r2SCAN gives TaGe2 (space group Pnma) (+1.5% uniaxial strain along [100]) a mean atomic volume of 17.0 Å³ per atom. As measured, unstrained TaGe2 (P6222) has a volume of 15.79 Å³/atom (diffraction).

r2SCAN predicts that 8H-ZnS (space group P63mc) (input structure in space group P63mc) has a mean atomic volume of 19.6 Å³ per atom. Experiment gives ZnS (P63mc) a volume of 19.71 Å³/atom (8-layer polytype, diffraction).